First-principles data

thallium fluoride (TlF) (P4/nmm), at 2 GPa by rVV10 => average volume per atom 20.1 A^3/atom [lab value: TlF (P4/nmm) at ambient pressure: volume 21.91 Å³/atom (diffraction)]